NaInS2 (R3m, rhombohedral) by GGA-PBEsol (remark: without LO-TO splitting) => top zone-centre optical mode 285 cm⁻¹ [experimental value: NaInS2 (rhombohedral layered, R-3m): highest zone-centre phonon = 293 cm⁻¹ (film, 300 K, Raman)]
Ti2RuSi2 (Immm, orthorhombic), (001) in-plane biaxial strain of +0.8% by r²SCAN => computed E_gap 0.00 eV
Nb3Rh (Pm-3n), +0.75% biaxial strain in the (001) plane by HSE => computed E_gap 0.00 eV [experimental value: unstrained Nb3Rh (A15, Pm-3n): band gap = 0 eV (a metal, no gap)]
SnGeSi4 (I-4m2, tetragonal), +1.2% shear deformation between [110] and [001] by PET-OMAD-S (machine-learned potential) => directionally averaged lattice thermal conductivity κ_L at 300 K 26.47 W/(m·K), lattice thermal conductivity perpendicular to the c axis at 300 K 30.86 W/(m·K), c-axis lattice thermal conductivity at 300 K 17.69 W/(m·K), κ_l,avg (300 K, no isotope scattering) 29.06 W/(m·K)
ZrSi2-type HfGe2, [001] axis strained uniaxially by +1% by GGA-PBEsol (remark: without LO-TO splitting) => top zone-centre optical mode 236 cm⁻¹
IrRh2 (Immm, orthorhombic) by GGA-PBEsol => volume per atom 13.7 Å³/atom
Ga3AlP2As2 (Fmm2, orthorhombic) by r²SCAN => maximum first-shell bond length around gallium 2.437 Å
TiSiO4 (P2/c, monoclinic) by r²SCAN => average distance from the Ti site to its 6 nearest neighbors 1.963 Å